- Rb3TaS4 (space group Pnma): HSE06 magnetic moment 0.00 μB per atom
- CuCN (space group P63mc): HSE06 calculated electronic band gap 2.69 eV
- diboron trioxide (space group Cc, no. 9): r2SCAN+rVV10 volume 9.7 A^3/atom; vs experimental value: B2O3 (P3121): volume 9.05 Å³/atom (diffraction)
- distrontium copper trioxide (space group Pmmm, no. 47): r2SCAN volume 14.5 A^3/atom; vs experimental value: Sr2CuO3 (Immm): volume 14.54 Å³/atom (diffraction)
- ThMn2 (space group Fd-3m): r2SCAN energy lowering from the most stable collinear to a non-collinear spin structure 0.0 meV per magnetic atom, stabilisation energy of non-collinear magnetic order at fixed crystal structure 0.0 meV per magnetic atom, energy lowering from the most stable planar or collinear to a non-coplanar spin structure 0.0 meV per magnetic atom, stabilization energy of the most stable spin configuration found, collinear or not, relative to the trial's own configuration 0.0 meV per magnetic atom, net moment per magnetic atom from an unconstrained noncollinear calculation 0.00 μB, net magnetization after relaxing the spin orientations 0.00 T
- FeCrO3 (space group P2_1/c, no. 14): r2SCAN+U maximum magnetic moment on an individual atom 3.88 μB, saturation magnetisation μ_0M_s 0.00 T, energy advantage of parallel spin alignment over the best alternative arrangement -134 meV per magnetic atom
- NaPb2PdF11 (space group Cm, no. 8): r2SCAN calculated electronic band gap 0.99 eV
- KLiS (space group P213): r2SCAN theoretical density 1.82 g/cm³, decomposition energy (negative if stable) 68 meV atom⁻¹, E_coh per atom 3.15 eV per atom
- Pd2CdIn (space group Fm-3m, no. 225): r2SCAN E_form -0.54 eV per atom
- Ag4O3 (space group C2/m, no. 12): r2SCAN E_form -0.13 eV per atom
- CsTlTe2 (space group I4/mcm): r2SCAN+rVV10 magnetic moment 0.00 μB per atom
- CsLiBe2As2 (space group P-3m1, no. 164): r2SCAN volume 20.6 A^3/atom
- Ba2Ni2O5 (space group Amm2, no. 38): r2SCAN+U calculated electronic band gap 1.44 eV
- NaAlS2 (space group I4/mcm, no. 140): derived from G0W0 with the Bethe-Salpeter equation (from r2SCAN) calculated optical bandgap mismatch relative to a target of 5.2 eV 0.20 eV
- HfMnAs (space group Pnma, no. 62): r2SCAN E_form -0.76 eV per atom
- Zr5MnSb3 (space group P-62m, no. 189): r2SCAN magnetic moment 0.00 μB per atom